crystal  symmetry  system  measured  functional  remark  volume [Å³/atom]
Hg2SSe  P3m1  +3% isotropic strain within the (0001) plane  -  Stillinger-Weber (force field)  -  27
Nb2S3Se  P3m1  -  -  GFN1-xTB (tight binding)  -  16
ZrNb2Mo3N6  P3m1  -  -  PET-OMAD-S (machine-learned potential)  -  10
GeSn5N8  F-43m  -1.5% axial strain in the [001] direction  -  r²SCAN  -  13
Sr2HfNbO6  P4/mmm  -  -  GGA-PBE  -  14
gamma-TiCu  -  -  volume 14.22 Å³/atom (diffraction)  GGA-PBEsol  -  14
Ga2AlAs3  I-4m2  -  -  PET-MAD-S 1.6 (machine-learned potential)  -  23
ScNbH2  Pmmm  +1.6% uniaxial strain along [100]  -  GGA-PBE  -  12
MnFePd3Ni3  P-4m2  +1% biaxial strain in the (001) plane  -  PET-OMat-S (machine-learned potential)  -  13
Bi3SbSeTe5  Cm  +2% isotropic strain within the (100) plane  -  PET-OMat-S+D3(BJ) (machine-learned potential)  -  33
LaNiGa2  Cmmm  -  -  LDA  -  19
LaBC  I4mm  -  -  r²SCAN  -  19
Mg7PbSe6Te2  Amm2  -  -  LDA  -  29
TaNbSeSTe2  P3m1  at 2 GPa  -  r²SCAN+D3(BJ)  -  23
TiVGe4  F222  -1.6% uniaxial strain along [100]  -  PET-MAD-S 1.6 (machine-learned potential)  -  15
Ti4S2Se3Te3  P3m1  -  -  PBE+D3(BJ)  -  22
Pt2S3Se  P3m1  -  -  PBE+D3(BJ)  -  19
KMn2O3  R-3m  -  -  PBE+U  -  17
Li2BaI4  P-42m  -  -  PET-OMAD-S (machine-learned potential)  -  44
PdBi2  P31m  -  PdBi2 (I4/mmm): volume 24.46 Å³/atom (diffraction)  MACE-MPA-0 (machine-learned potential)  -  26
PtNiSi  Pm  -  -  GGA-PBEsol  -  13
CoAuSn8  C222  -3% axial strain in the [100] direction  -  GGA-PBE  -  25
CuAu-ordered Ga2AsSb  P-4m2  -  -  GGA-PBEsol  doubtful  26
InAlSb2  R3m  -  -  LAK  -  34
Sn4S7Se  R3m  -0.8% biaxial strain in the (10-10) plane  -  PET-MAD-S 1.6 (machine-learned potential)  -  24
CuAu-ordered InGaSb2  -  +2% axial strain in the [110] direction  -  GGA-PBE  -  33
Ga3NO3  P63/m  +1.2% biaxial strain in the (10-10) plane  -  GFN1-xTB (tight binding)  -  14
TaGe2 (tantalum digermanide)  P6_222  -1.5% isotropic strain within the (10-10) plane  unstrained TaGe2 (P6222): volume 15.79 Å³/atom (diffraction)  r²SCAN  -  16
PbCdS2  R-3m  -  -  LAK  -  25
PbHgS2  P-4m2  -  -  GGA-PBEsol  -  30
Ga4Te3Se  P3m1  +2% axial strain in the [0001] direction  -  r²SCAN+D3(BJ)  -  29
HfNbMo2C2  P3m1  -  -  PET-OMat-S (machine-learned potential)  -  14